{"formula": "BrILi2O8", "sg": "I-4m2", "xc": "PBEsol", "theoretical smallest valence-to-conduction band gap at the same k-point [eV]": 2.199}
{"formula": "cristobalite-type GeO2", "sg": "P41212", "case": "+0.8% biaxial strain parallel to (100)", "measured": "unstrained GeO2 (rutile, P42/mnm): band gap 4.68 eV", "xc": "HSE06", "theoretical smallest valence-to-conduction band gap at the same k-point [eV]": 5.546, "hole eff. mass (directional harmonic avg.) [m_0]": 2.786, "elastic strain energy [meV per atom]": 0.235, "direction-averaged in-plane stress σip (positive for tension) [GPa]": 0.379}
{"formula": "Ba4O8SbY", "sg": "Cmmm", "xc": "DD-r²SCANH", "theoretical smallest valence-to-conduction band gap at the same k-point [eV]": 5.796}
{"formula": "CdN3", "sg": "P21/c", "case": "under 12 GPa", "xc": "r²SCAN+D3(BJ)", "theoretical smallest valence-to-conduction band gap at the same k-point [eV]": 0.607}
{"formula": "rhombohedral BN", "measured": "BN (hexagonal layered, P63/mmc): smallest direct gap 6.36 eV (film, 300 K, photocurrent excitation spectroscopy)", "xc": "HSE06", "theoretical smallest valence-to-conduction band gap at the same k-point [eV]": 6.128, "hole eff. mass (directional harmonic avg.) [m_0]": 0.878}
{"formula": "Br6CsI", "sg": "P-1", "xc": "HSE06", "theoretical smallest valence-to-conduction band gap at the same k-point [eV]": 2.790}
{"formula": "ordered Hf0.5Ti0.5S2", "sg": "C2/m", "xc": "HSE06+D3(BJ)", "theoretical smallest valence-to-conduction band gap at the same k-point [eV]": 1.130}
{"formula": "K2O9Ti4", "sg": "C2/m", "case": "under 4 GPa", "measured": "K2O9Ti4 (C2/m) at ambient pressure: band gap 3.54 eV (optical absorption edge)", "xc": "DD-r²SCANH", "theoretical smallest valence-to-conduction band gap at the same k-point [eV]": 6.036}
{"formula": "C16H8N2", "sg": "P-1", "case": "under 3 GPa", "xc": "LDA", "theoretical smallest valence-to-conduction band gap at the same k-point [eV]": 1.186}
{"formula": "Br2ISc", "sg": "C2/m", "case": "+2.4% biaxial strain parallel to (001)", "xc": "TASK", "theoretical smallest valence-to-conduction band gap at the same k-point [eV]": 3.602}
{"formula": "C2H6S2", "sg": "P212121", "case": "+1.5% shear strain between [100] and [010]", "xc": "HSE06+D3(BJ)", "remark": "doubtful: the cell isn't fully relaxed", "theoretical smallest valence-to-conduction band gap at the same k-point [eV]": 5.447, "hole eff. mass (directional harmonic avg.) [m_0]": 3.646, "elastic strain energy [meV per atom]": 0.082, "σ_shear [GPa]": 0.049}
{"formula": "Au2Br4KRb5", "sg": "C2/m", "xc": "mTASK", "theoretical smallest valence-to-conduction band gap at the same k-point [eV]": 5.965}